At the BEEF-vdW level, a substitutional Mo impurity at the Bi site (site 2 of 2) in rhombohedral BaBiO3 (1 in 6) shows a theoretical largest energy gap near the Fermi level of 0.476 eV and a theoretical gap between the highest occupied and lowest unoccupied levels of 0.000 eV.
At the HSE level, Ba2MgP2 (Ibam, orthorhombic) shows a theoretical largest energy gap near the Fermi level of 1.289 eV and a theoretical gap between the highest occupied and lowest unoccupied levels of 1.289 eV.
According to AM05, a substitutional Sb impurity at the P site in LiAuP2 (C2/m, monoclinic) (5% Sb) has a theoretical largest energy gap near the Fermi level of 0.206 eV and a theoretical gap between the highest occupied and lowest unoccupied levels of 0.206 eV.
At the GGA-PBEsol level, a substitutional Ga impurity at the Zn site in PdZnF6 (R-3, rhombohedral) (1 in 4) shows a theoretical largest energy gap near the Fermi level of 0.816 eV and a theoretical gap between the highest occupied and lowest unoccupied levels of 0.000 eV.
According to mBJ, neutral interstitial Sn in SnGe2Si5 (P-42m, tetragonal) (32-atom cell) has a theoretical largest energy gap near the Fermi level of 0.569 eV and a theoretical gap between the highest occupied and lowest unoccupied levels of 0.000 eV.
According to HSE, a substitutional Ir impurity at the Ge site in Zr3GeO8 (I-42m, tetragonal) (1 in 4) has a theoretical largest energy gap near the Fermi level of 2.487 eV, a theoretical gap between the highest occupied and lowest unoccupied levels of 2.487 eV, a net magnetic moment of the simulation cell (spin only) of 1 μ_B and a highest spin magnetic moment among all atomic sites of 0.551 μ_B.
At the DD-RSH-CAM level, B3Si (C2/m, monoclinic) shows a theoretical largest energy gap near the Fermi level of 2.146 eV and a theoretical gap between the highest occupied and lowest unoccupied levels of 2.146 eV. As measured, B3Si (Imma) has a band gap of 2.0 eV (diffuse reflectance).
According to MS0, a substitutional Te impurity at the Si site in Lu2Si2O7 (C2/m, monoclinic) (1 in 6) has a theoretical largest energy gap near the Fermi level of 4.005 eV and a theoretical gap between the highest occupied and lowest unoccupied levels of 4.005 eV. As measured, undoped Lu2Si2O7 (C2/m) has an optical gap of 7.15 eV (10 K, exciton peak in synchrotron VUV luminescence excitation).
At the r²SCAN level, a neutral Cd-on-Te antisite (site 4 of 6) in BeCd3Zn2Te6 (P1, triclinic) (24-atom cell) shows a theoretical largest energy gap near the Fermi level of 0.278 eV and a theoretical gap between the highest occupied and lowest unoccupied levels of 0.000 eV.
According to HSE, a substitutional In impurity at the Hg site (site 1 of 2) in MgHg3Se4 (I-42m, tetragonal) (1 in 12) has a theoretical largest energy gap near the Fermi level of 0.673 eV and a theoretical gap between the highest occupied and lowest unoccupied levels of 0.000 eV.
At the HSE level, a substitutional Si impurity at the Al site in ScInAlN3 (P2/m, monoclinic) (1 in 4) shows a theoretical largest energy gap near the Fermi level of 1.732 eV and a theoretical gap between the highest occupied and lowest unoccupied levels of 0.000 eV.
At the PBEsol+D3 level, Cs2Sb2Al2O7 (P-3m1, trigonal) shows a theoretical largest energy gap near the Fermi level of 3.611 eV and a theoretical gap between the highest occupied and lowest unoccupied levels of 3.611 eV.
According to r²SCAN, K3ScCl6 (R-3, rhombohedral) has a theoretical largest energy gap near the Fermi level of 4.702 eV and a theoretical gap between the highest occupied and lowest unoccupied levels of 4.702 eV.
According to r2SCAN0+SOC, La2ZnO4 (C2/m, monoclinic) has a theoretical largest energy gap near the Fermi level of 5.624 eV and a theoretical gap between the highest occupied and lowest unoccupied levels of 5.624 eV.
According to PBE0, SnSi2N4 (Cc) has a theoretical largest energy gap near the Fermi level of 4.444 eV and a theoretical gap between the highest occupied and lowest unoccupied levels of 4.444 eV.
At the r²SCAN level, Ca2RuAgO6 (R3, rhombohedral) shows a theoretical largest energy gap near the Fermi level of 0.219 eV and a theoretical gap between the highest occupied and lowest unoccupied levels of 0.219 eV.
According to HSE, a substitutional Ag impurity at the Sn site in cassiterite (SnO2) (1 in 8) (remark: doubtful: a missing or small moment may come from starting with too little spin, or none) has a theoretical largest energy gap near the Fermi level of 1.069 eV, a net magnetic moment of the simulation cell (spin only) of 0.000 μ_B and a highest spin magnetic moment among all atomic sites of 0.000 μ_B. Measurements on undoped SnO2 (P42/mnm) find a band gap of 3.6 eV (300 K, optical).
According to LC-ωPBE, a substitutional Fe impurity at the Mn site in Sc2MnS4 (C2/m, monoclinic) (1 in 4) has a theoretical largest energy gap near the Fermi level of 6.702 eV, a theoretical gap between the highest occupied and lowest unoccupied levels of 6.702 eV, a net magnetic moment of the simulation cell (spin only) of 1 μ_B and a highest spin magnetic moment among all atomic sites of 4.555 μ_B.
According to HSE, a substitutional Au impurity at the In site in rh-In2O3 (1 in 12) has a theoretical largest energy gap near the Fermi level of 1.544 eV, a theoretical gap between the highest occupied and lowest unoccupied levels of 1.544 eV, a net magnetic moment of the simulation cell (spin only) of 2 μ_B and a highest spin magnetic moment among all atomic sites of 0.941 μ_B. In experiments on undoped In2O3 (corundum (α), R-3c), the optical gap is 3.7 eV.
According to HSE, a neutral Tl-on-Mo antisite (5-fold site) in TlMo2O2Cl7 (P-1) (24-atom cell) (remark: doubtful) has a theoretical largest energy gap near the Fermi level of 1.029 eV.
At the HSE level, a substitutional Al impurity at the Zn site (site 1 of 4) in MgHgZn4Te6 (Cm, monoclinic) (8.33% Al) shows a theoretical largest energy gap near the Fermi level of 1.502 eV and a theoretical gap between the highest occupied and lowest unoccupied levels of 0.000 eV.
At the r2SCAN+rVV10 level, a substitutional Cr impurity at the Cd site in wurtz-stannite Cu2CdSiS4 (1 in 4) (remark: doubtful) shows a theoretical largest energy gap near the Fermi level of 0.935 eV. Measurements on undoped Cu2CdSiS4 (wurtz-stannite, Pmn21) find a band gap of 2.45 eV (300 K, indirect).
According to HSE, a substitutional Pb impurity at the Ga site in Ga2Si2O7 (P21/c, monoclinic) (1 in 8) has a theoretical largest energy gap near the Fermi level of 2.415 eV, a theoretical gap between the highest occupied and lowest unoccupied levels of 1.225 eV, a net magnetic moment of the simulation cell (spin only) of 1 μ_B and a highest spin magnetic moment among all atomic sites of 0.196 μ_B.
According to r2SCAN+rVV10, S substituting for N (site 2 of 4) in Y6ScGaN8 (R-3m) (1 in 24) has a theoretical largest energy gap near the Fermi level of 0.696 eV and a theoretical gap between the highest occupied and lowest unoccupied levels of 0.000 eV.